{"formula": "InAlN₂", "sg": "P3m1, trigonal", "case": "(112̄0) facet, 9.9-Å-thick slab", "xc": "PBE", "calculated direct band gap [eV]": 1.095, "observed": "Al0.5In0.5N (alloy, wurtzite, P63mc): optical gap 2.56 eV (film, sputtered on sapphire, degenerate n-type 10^20-10^21 cm-3, Burstein-Moss shifted)"}
{"formula": "monoclinic gallium telluride", "sg": "C2/m, monoclinic", "xc": "GLLB-SC", "calculated direct band gap [eV]": 1.628, "observed": "band gap 1.8 eV (layered, 0 K)"}
{"formula": "In₂SeS", "sg": "R3m, rhombohedral", "xc": "PBE+D3(BJ)", "calculated direct band gap [eV]": 0.569}
{"formula": "Cu2O", "sg": "Pn-3m", "case": "(111) surface, 7.3 Å film", "xc": "PBEsol+U", "calculated direct band gap [eV]": 0.935, "observed": "bulk Cu2O (Pn-3m): band gap 2.2 eV (0 K)"}
{"formula": "wurtzite silicon carbide", "case": "(101̄0) facet, H-capped slab of thickness 8.0 Å", "xc": "RPBE", "calculated direct band gap [eV]": 3.192, "observed": "bulk SiC (cubic, F-43m): smallest direct gap 6.0 eV (300 K)"}
{"formula": "PbF4", "sg": "I4/mmm", "xc": "LDA", "calculated direct band gap [eV]": 2.223}
{"formula": "InGaSSe", "sg": "P3̄m1, trigonal", "case": "ultrathin sheet, 1 monolayer", "xc": "r2SCAN+rVV10", "calculated direct band gap [eV]": 1.772}
{"formula": "B₂AsSb", "sg": "R3m, rhombohedral", "case": "(112̄0) facet, 8.9-Å-thick slab", "xc": "PBE", "calculated direct band gap [eV]": 0.544}
{"formula": "indium nitride (InN)", "case": "(101̄0) facet, 6.2-Å-thick slab", "xc": "HSEsol", "calculated direct band gap [eV]": 1.337, "observed": "bulk InN (P63mc): band gap 0.7 eV (photoluminescence)"}
{"formula": "MgZnCl₄", "sg": "C2/m, monoclinic", "case": "ultrathin sheet, 4L", "xc": "HSE06@PBE", "calculated direct band gap [eV]": 5.979}
{"formula": "thenardite (sodium sulfate)", "sg": "Fddd, orthorhombic", "case": "(001) facet, 15.4-Å-thick slab", "xc": "PBE", "calculated direct band gap [eV]": 4.940}
{"formula": "lithium thiophosphate (Li₃PS₄)", "sg": "I4̄2m, tetragonal", "case": "(100) facet, 8.3-Å-thick slab", "xc": "PBEsol0", "calculated direct band gap [eV]": 3.842}